Calculated properties

Compound	Space group	System	Theory	Result	experiment
LaB2	#191	(11-20) in-plane biaxial strain of +3%	optB88-vdW	average DOS within approximately ±0.2 eV of the Fermi level 0.517 states/eV per atom; average electron speed at the Fermi level 5.808 10⁵ m/s; mean in-plane normal stress in the tension-positive convention 1.086 GPa	-
Fe2MnPt3Ni2	Pmmm	-	optB88-vdW	average DOS within approximately ±0.2 eV of the Fermi level 0.905 states/eV per atom; spin polarisation of the electronic states near the Fermi level -26.31 %; maximum atom-resolved spin moment 3.208 μ_B	-
Co3Pt2Ni3	#115	-	DFT (LDA)	average DOS within approximately ±0.2 eV of the Fermi level 1.324 states/eV per atom; spin polarisation of the electronic states near the Fermi level -55.49 %; maximum atom-resolved spin moment 1.685 μ_B	-
L12 Fe3Ge	-	-	PW91	average DOS within approximately ±0.2 eV of the Fermi level 0.717 states/eV per atom; average electron speed at the Fermi level 2.440 10⁵ m/s; spin polarisation of the electronic states near the Fermi level -61.23 %; maximum atom-resolved spin moment 2.123 μ_B	ordered moment = 2.2 μB (for Fe, magnetization and Mossbauer spectroscopy)
AlAg	Pm-3m	-	LDA+SOC	average DOS within approximately ±0.2 eV of the Fermi level 0.455 states/eV per atom; average electron speed at the Fermi level 8.735 10⁵ m/s	-
KYPt2As2	#25	lattice parameters set to KYPt2Sb2 values	DFT-r2SCAN	average DOS within approximately ±0.2 eV of the Fermi level 0.500 states/eV per atom	-
TaRhCo2	#123	(100) in-plane biaxial strain of +1.5%	DFT-PBEsol	average DOS within approximately ±0.2 eV of the Fermi level 0.883 states/eV per atom; average electron speed at the Fermi level 2.960 10⁵ m/s; total energy per atom referenced to zero strain 6.889 meV atom⁻¹; mean in-plane normal stress in the tension-positive convention 5.902 GPa	-
Hf2Ti3N5	#166	-	SCAN	average DOS within approximately ±0.2 eV of the Fermi level 0.379 states/eV per atom	-
Ge2Si5C	#25	-	GFN1-xTB (tight binding)	average DOS within approximately ±0.2 eV of the Fermi level 0.035 states/eV per atom	-
HgIn	#166	-	DFT-PBEsol	average DOS within approximately ±0.2 eV of the Fermi level 0.396 states/eV per atom; average electron speed at the Fermi level 12.84 10⁵ m/s; direction-averaged Drude plasma frequency 9.316 eV; Drude plasma frequency for light polarized in the basal plane 9.255 eV; c-axis Drude plasma frequency 9.438 eV; ρ0λ averaged over transport directions 8.284 10⁻¹⁶ Ω m²	-
HfTa3NbC5	#107	(100) in-plane biaxial strain of -0.75%	BLYP	average DOS within approximately ±0.2 eV of the Fermi level 0.309 states/eV per atom	-
Al2MnNi	#123	-	DFT-PBE	average DOS within approximately ±0.2 eV of the Fermi level 0.457 states/eV per atom; average electron speed at the Fermi level 4.362 10⁵ m/s; spin polarisation of the electronic states near the Fermi level -21.59 %; maximum atom-resolved spin moment 2.207 μ_B	-
body-centered cubic platinum	-	-	DFT (LDA)	average DOS within approximately ±0.2 eV of the Fermi level 0.915 states/eV per atom; average electron speed at the Fermi level 7.096 10⁵ m/s; E − E_fcc 94.51 meV atom⁻¹	-
Co2NiCu	#160	(10-10) in-plane biaxial strain of +2.4%	AM05	average DOS within approximately ±0.2 eV of the Fermi level 0.925 states/eV per atom; average electron speed at the Fermi level 3.132 10⁵ m/s; spin polarisation of the electronic states near the Fermi level -60.84 %; maximum atom-resolved spin moment 1.599 μ_B	-
face-centered cubic elemental cadmium	-	-	AM05	average DOS within approximately ±0.2 eV of the Fermi level 0.359 states/eV per atom	-
WReTe4	P-6m2	at 6 GPa	DFT (LDA)	average DOS within approximately ±0.2 eV of the Fermi level 0.591 states/eV per atom	-